Task: estimate the r2SCAN+rVV10 result for KSrSb (space group F-43m).
Answer: energy of formation -0.91 eV/atom

Q: What does r2SCAN+rVV10 give for RbInTe2 (space group I4/mcm)?
A: The shear modulus is 13 GPa and the Young's modulus is 32 GPa.

Q: What does HSE06+D3 give for FeBa₂S₄ (space group Pnma)?
A: The largest atomic moment is 3.48 μB, the magnetisation is 0.00 T and the lead of parallel spins over the best other order is -13 meV per magnetic atom.

Q: What does an estimate of Ce³⁺'s light (PBEsol ΔSCF and a learned potential's force constants) give for Lu₂Ca₂LiNaSi₂O₈F₄ (space group P2₁)?
A: The estimated Stokes shift of Ce³⁺ is 0.26 eV and the estimated width of each of Ce³⁺'s two emission bands at 300 K is 214 meV.